{"formula": "Ge5Si2C", "sg": "Cmm2", "xc": "r2SCAN meta-GGA", "lattice constant a [Å]": 7.495, "lattice constant b [Å]": 7.560, "lattice constant c [Å]": 5.321}
{"formula": "Ca2PtGe2", "sg": "C2/m", "xc": "r2SCAN meta-GGA", "lattice constant a [Å]": 10.68, "lattice constant b [Å]": 4.373, "lattice constant c [Å]": 10.53}
{"formula": "SrAuIn", "sg": "Pnma", "xc": "r2SCAN meta-GGA", "lattice constant a [Å]": 7.739, "lattice constant b [Å]": 4.797, "lattice constant c [Å]": 8.501, "density [g/cm³]": 8.406, "mean distance to the nearest neighbour [Å]": 3.002, "shortest distance between two atoms [Å]": 2.881}
{"formula": "CrPd3Au2", "sg": "P2/m", "case": "titanium on the chromium site, 1 in every 4 substituted", "xc": "DFT (PBEsol)", "lattice constant a [Å]": 3.970, "lattice constant b [Å]": 3.849, "lattice constant c [Å]": 6.292, "mean distance from the doped site to its 12 nearest neighbours [Å]": 2.750, "change in volume per atom [%]": 0.236}
{"formula": "Ti3Cr2Si3", "sg": "P63/mcm", "xc": "r2SCAN meta-GGA", "lattice constant a [Å]": 7.210, "lattice constant c [Å]": 4.803}
{"formula": "V2Au", "sg": "Fmmm", "xc": "r2SCAN meta-GGA", "lattice constant a [Å]": 3.300, "lattice constant b [Å]": 4.142, "lattice constant c [Å]": 12.81, "density [g/cm³]": 11.33, "mean distance to the nearest neighbour [Å]": 2.583, "mean distance from V to its 12 nearest neighbours [Å]": 2.751}
{"formula": "PtAl3", "sg": "Cmcm", "xc": "r2SCAN meta-GGA", "lattice constant a [Å]": 3.792, "lattice constant b [Å]": 8.794, "lattice constant c [Å]": 7.817}
{"formula": "Ta2FeIr2NiZn2", "sg": "P-4m2", "case": "aluminum on the zinc site, 1 in every 8 substituted", "xc": "DFT (PBEsol)", "lattice constant a [Å]": 3.997, "lattice constant c [Å]": 6.882, "mean distance from the doped site to its 12 nearest neighbours [Å]": 2.701, "change in volume per atom [%]": 0.172}
{"formula": "RhNiCu2", "sg": "I-4m2", "xc": "r2SCAN meta-GGA", "lattice constant a [Å]": 3.663, "lattice constant c [Å]": 7.117}
{"formula": "chalcopyrite MgSiAs2", "sg": "I-42d", "expt.": "a = 5.908, c = 10.6 Å", "xc": "HSE06 hybrid DFT", "lattice constant a [Å]": 5.910, "lattice constant c [Å]": 10.69, "density [g/cm³]": 3.599, "mean distance to the nearest neighbour [Å]": 2.421, "mean distance from Si to its 4 nearest neighbours [Å]": 2.356}
{"formula": "TiCoSi", "sg": "P31m", "case": "rhodium on the silicon site (next to 6 Co and 3 Ti), 1 in every 9 substituted", "xc": "r2SCAN meta-GGA", "lattice constant a [Å]": 5.959, "lattice constant c [Å]": 3.766, "mean distance from the doped site to its 9 nearest neighbours [Å]": 2.462, "change in volume per atom [%]": 1.267}
{"formula": "Pb4SnSTe4", "sg": "Cm", "case": "arsenic on the tellurium site (site 4 of 4), 1 in every 12 substituted", "xc": "r2SCAN+rVV10", "lattice constant a [Å]": 7.755, "lattice constant b [Å]": 4.487, "lattice constant c [Å]": 18.35, "mean distance from the doped site to its 6 nearest neighbours [Å]": 2.947, "change in volume per atom [%]": -1.148}